Computed values

Within DFT-r2SCAN, SrGa2Te4 (Cccm) is found to have a computed VBM–CBM gap of 0.76 eV. When SrGa2Te4 (I4/mcm) is measured, the band gap is 0.93 eV (powder, 295 K, diffuse reflectance).
fluorite-type SnO2 (Fm-3m) was studied in WC (remark: doubtful: the gap is so narrow that the bands may be crossed or inverted), where its computed VBM–CBM gap equals 0.14 eV. In the lab, SnO2 (rutile, P42/mnm) shows a band gap of 3.54 eV (298 K, direct).
Within DFT-HSE06, MgNOSc (Pbcm, No. 57) is found to have a computed VBM–CBM gap of 2.73 eV.
AlGaS2Te (Imm2) was studied in r2SCAN0, where its computed VBM–CBM gap equals 3.84 eV.
RbCaSbBr6 (P312) was studied in LDA (VWN), where its computed VBM–CBM gap equals 3.03 eV.
Within HSE06+D3(BJ), Cl5Na2SbY2 (I4/mmm, No. 139) (external pressure of 1 GPa) is found to have a computed VBM–CBM gap of 0.75 eV.
Within WC, GeHgLi2S2Se2 (Fmm2, No. 42) (+2% (001) biaxial strain) is found to have a computed VBM–CBM gap of 1.09 eV.
Within rVV10, HfPt2Se5Te (P3m1) (on the lattice of VPt2Se5Te) is found to have a computed VBM–CBM gap of 0.00 eV.
Cd3HgZn6S10 (Pm) was studied in revPBE0, where its computed VBM–CBM gap equals 2.95 eV.
BiI6InNa2 (R3, No. 146) (+1% (0001) biaxial strain) was studied in B3PW91, where its computed VBM–CBM gap equals 2.71 eV.
Within DFT-r2SCAN, C4H8N2S4 (C2/m, No. 12) is found to have a computed VBM–CBM gap of 0.96 eV.
Within SCAN+rVV10, In2O4SiZn (C2/m, No. 12) is found to have a computed VBM–CBM gap of 0.00 eV.
Within DFT-PBEsol, double perovskite La2LiNbO6 ((001) biaxial strain, ε∥ = +2.4%, ε⊥ = 0) is found to have a computed VBM–CBM gap of 3.43 eV.
Within DFT-HSE06, chalcopyrite P2SnZn (+1% (110) biaxial strain) is found to have a computed VBM–CBM gap of 1.57 eV. Experiment gives unstrained P2SnZn (I-42d) a band gap of 1.45 eV (298 K).
Within DFT-HSE06, Ag3In5 (Cm, No. 8) is found to have a computed VBM–CBM gap of 0.00 eV.
F4GeNi (C2/c, No. 15) was studied in PBE0, where its computed VBM–CBM gap equals 5.37 eV.
Within MS-PBEl, AlMn (P4/mmm, No. 123) (uniaxial [001] strain of -1.5%) is found to have a computed VBM–CBM gap of 0.00 eV.
Ni2Pd3 (C2/c, No. 15) (NSP calculation) was studied in DFT-HSE06, where its computed VBM–CBM gap equals 0.00 eV.
I2S2Zr (P-1, No. 2) (+0.5% (001) biaxial strain) was studied in DFT (LDA), where its computed VBM–CBM gap equals 1.10 eV.
Within DFT-HSE06, Cu4GeS8SiZn2 (C2, No. 5) (uniaxial ε_[010] = +3%, ε⊥ = 0) is found to have a computed VBM–CBM gap of 2.23 eV.
Cu2F12Mg (P-4m2, No. 115) (external pressure of 2 GPa) was studied in PBE0, where its computed VBM–CBM gap equals 2.26 eV.
CrFeV6 (Cmmm, No. 65) (external pressure of 5 GPa) was studied in DFT-HSE06, where its computed VBM–CBM gap equals 0.00 eV.
C10H10Br4 (P21/c, No. 14) was studied in HSE06+D3(BJ), where its computed VBM–CBM gap equals 3.86 eV.
Within AM05, O8PSc2V (I-4m2, No. 119) (external pressure of 1.5 GPa) is found to have a computed VBM–CBM gap of 2.85 eV. Experiment gives ScV0.5P0.5O4 (alloy, I41/amd) at ambient pressure a band gap of 3.46 eV (295 K, diffuse reflectance).
Within DFT-HSE06, BiS6Sr2Ti (R-3, No. 148) is found to have a computed VBM–CBM gap of 0.00 eV.
Ge3S2Te4 (P3m1, No. 156) (+0.5% (0001) biaxial strain) was studied in MVS, where its computed VBM–CBM gap equals 0.00 eV.
SnTeS4 (P-1) (-1% biaxial strain in the (100) plane) was studied in GW (G0W0 from r2SCAN), where its computed VBM–CBM gap equals 1.44 eV.
Ba4O12RuSn2Zr (R-3m, No. 166) was studied in DFT-HSE06, where its computed VBM–CBM gap equals 2.32 eV.
Within r2SCAN-L, Ge2Pt2Y (I4/mmm, No. 139) is found to have a computed VBM–CBM gap of 0.00 eV.
Within DFT-HSE06, AlB2Ga2P5 (R3m, No. 160) (R3m ordering, 43% unlike pairs) is found to have a computed VBM–CBM gap of 1.51 eV.
B2GeNp (R-3m, No. 166) was studied in DFT-r2SCAN, where its computed VBM–CBM gap equals 0.00 eV.
Within HSE12s, Ti (P6/mmm) (-0.5% uniaxial strain along [0001]) is found to have a computed VBM–CBM gap of 0.00 eV. Measurements on unstrained Ti (P63/mmc) find a band gap of 0 eV (a metal, no gap).